L12 FePd3 (No. 221) / r²SCAN + SOC / spin-only magnetisation 0.90 T [observed: saturation moment per atom 1.09 μB (experimental moment per formula unit)]
ZrCo4Sn (No. 216) / r²SCAN + SOC / spin-only magnetisation 0.84 T
NbSeI (No. 160) / r²SCAN + SOC / spin-only magnetisation 0.07 T
TiFeZn4 (No. 216) / r²SCAN + SOC / spin-only magnetisation 0.07 T
Fe3Si (No. 223) / r²SCAN + SOC / spin-only magnetisation 1.90 T [observed: Fe3Si (Fm-3m): saturation magnetisation 1.24 T]
InCr2S4 (No. 227) / r²SCAN + SOC / spin-only magnetisation 0.56 T
CoZn6 (No. 225) / r²SCAN + SOC / spin-only magnetisation 0.12 T
ScCo4Sn (No. 216) / r²SCAN + SOC / spin-only magnetisation 0.98 T
Zr4Fe5Al (No. 123) / r²SCAN + SOC / spin-only magnetisation 0.19 T
MnFeNiAl (No. 216) / r²SCAN + SOC / spin-only magnetisation 0.90 T
HfFe4Al8 (No. 139) / r²SCAN + SOC / spin-only magnetisation 0.40 T
C6H8GdNO9S (No. 2) / r²SCAN + SOC / spin-only magnetisation 0.30 T
bcc Fe (Im-3m) / r²SCAN + SOC / spin-only magnetisation 2.64 T [observed: saturation magnetisation 2.16 T (bcc, 293 K)]
MnCoCuZn (No. 216) / r²SCAN + SOC / spin-only magnetisation 1.21 T
Fe6Ge2N (No. 123) / r²SCAN + SOC / spin-only magnetisation 0.69 T
CrNi7 (No. 225) / r²SCAN + SOC / spin-only magnetisation 0.97 T